Within r2SCAN+rVV10, NiAs-type magnesium telluride [P6_3/mmc] is found to have a cell volume per atom of 26 Å^3/atom. Experimentally, MgTe (P63mc) has a volume of 33.00 Å³/atom (diffraction).